| formula | symmetry | case | theory | result | experimental value |
|---|---|---|---|---|---|
| La2NiRhGe6 | Amm2, No. 38 | - | r2SCAN meta-GGA | density 7.523 g/cm^3; mean NN distance 2.547 angstrom; length of lattice vector a 6.256 angstrom; b-axis length 6.249 angstrom; c-axis lattice parameter 9.883 angstrom; average distance from Rh to its 5 nearest neighbors 2.448 angstrom | - |
| SnHfSiGeO7 | P1, No. 1 | [001] axis strained by -3.6%, remaining dimensions unchanged | rev-vdW-DF2 | theoretical band gap 3.04 eV | - |
| Sc3GaO | P6_3/mmc, No. 194 | - | GGA-PBEsol | cell volume per atom 16.2 Å³ per atom | - |
| Cu2CdGeSe3Te | Cm, No. 8 | uniaxial [010] strain of +0.5% | HSE06 hybrid DFT | cell volume per atom 24.8 Å³ per atom | - |
| SrAg2InGe | Imm2, No. 44 | - | GGA-PBEsol | bulk modulus K 64 GPa | - |
| KCaYF6 | P-6, No. 174 | - | r2SCAN meta-GGA | lowest optical phonon frequency at Γ (imaginary shown as negative) 69.17 cm⁻¹; mean electronic dielectric constant ε_∞ 2.327; directionally averaged long-wavelength refractive index 1.526; extraordinary minus ordinary refractive index 0.023 | - |
| L12 TaRh3 | Pm-3m | +2.4% uniaxial strain along [001], other dimensions held | TM | theoretical band gap 0.00 eV | - |
| AgAlS2 (silver aluminium sulfide) | Pna2_1, No. 33 | - | r²SCAN+D4 | cell volume per atom 21.0 Å³ per atom | AgAlS2 (P3m1): volume 18.14 Å³/atom (diffraction) |